Computed values

Task: estimate the r2SCAN result for ZrTi3O8 (Cm).
Answer: formation energy -3.44 eV/atom

Q: What does r2SCAN give for LaPdGaSi (Cmcm)?
A: The bulk modulus is 97 GPa.

Q: What does PBEsol give for β-WP2?
A: The density of states within about 0.2 eV of the Fermi level is 0.182 states/eV per atom.

Task: estimate the r2SCAN result for monoclinic KNa2Au3AsP (#8) (Cm order) (remark: doubtful: it includes the strain energy of another functional's geometry).
Answer: energy relative to the R3m order 0.425 meV/atom

Task: estimate the PBEsol0 result for tetragonal NaLiZnS2 (#119).
Answer: calculated band gap 3.79 eV
As measured, NaLiZnS2 (alloy, P-3m1) has a band gap of 3.41 eV (UV-Vis transmission).

Task: estimate the WC result for orthorhombic KHg2PSe4 (#23).
Answer: mean electron effective mass 0.11 m_e

Q: What does PBE give for orthorhombic VMn11B2C2 (#38)?
A: The net magnetic moment is 0.16 μB/atom.

Task: estimate the PBEsol result for τ-MnAl (P4/mmm).
Answer: bulk modulus 146 GPa

Q: What does PBEsol give for In2AgAu3Sn3 (P3m1)?
A: The bulk modulus is 80 GPa.

Q: What does PBEsol give for tetragonal Cu2InGaS4 (#121)?
A: The shear modulus (Hill average) is 31.17 GPa, the Young's modulus (Hill average) is 82.98 GPa, the elastic constant C11 is 107.8 GPa, the elastic constant C12 is 71.86 GPa and the elastic constant C13 is 68.26 GPa.

Task: estimate the r2SCAN+D3(BJ) result for C4N5Te3 (P-1).
Answer: formation energy 0.54 eV/atom

Task: estimate the HSE12s result for cubic IrPd3 (#221) (on the lattice of IrRh3) (remark: doubtful).
Answer: density of states within about 0.2 eV of the Fermi level 0.686 states/eV per atom and mean Fermi velocity 5.779 10⁵ m/s

Q: What does PBEsol give for tetragonal Ti2MoNi (#123)?
A: The elastic Debye temperature is 360.1 K.

Q: What does PBEsol+D3 give for trigonal LuCuZnAs2 (#156) (remark: doubtful: it includes the strain energy of another functional's geometry)?
A: The formation energy is -0.61 eV/atom.

Task: estimate the PET-OMAD-S (machine-learned potential) result for orthorhombic LiCuAlGaSe4 (#39).
Answer: transverse speed of sound in a polycrystal 2.190 km/s and elastic Debye temperature 260.9 K

Q: What does PET-OMat-S (machine-learned potential) give for tetragonal CaRhCoP2 (#119) (+0.75% biaxial strain in the (100) plane)?
A: The volume is 15.2 Å³/atom.